Crystal	Symmetry	System	Theory	Volume [Å³/atom]	observed
hexagonal WS2	P6_3/mmc	+3% biaxial strain in the (0001) plane	PBE+D3(BJ)	18	unstrained WS2 (P63/mmc): volume = 17.68 Å³/atom (diffraction)
rock-salt TiC	Fm-3m	+2% uniaxial strain along [001]	MACE-MPA-0 (machine-learned potential)	10	unstrained TiC (Fm-3m): volume = 10.13 Å³/atom (diffraction)
monoclinic WGeSiO6	P2	-	PBE	16	-
FeCo3	P4/mmm	-	MEAM (force field)	11	-
tetragonal Hf2TiO6	I4/mmm	at 8 GPa	PBEsol	10	-
LiBiPb2O6	P4/mmm	-	SevenNet-0 (machine-learned potential)	15	-
orthorhombic NaLiIn2Se4	C222_1	-	PET-OMat-S (machine-learned potential)	31	-
Ge3Sn	P21/m	-0.8% biaxial strain in the (001) plane	LDA	24	-
Ag3Li3Ga2	P-6m2	-	PBE	16	-
rhombohedral Al2PAs	R3m	-2.4% biaxial strain in the (0001) plane	GFN1-xTB (tight binding)	21	-
MgZn2O3	P-3m1	at 12 GPa	PBE	9	-
α-Zr	P63/mmc	-	PBE	23	volume = 23.28 Å³/atom (diffraction)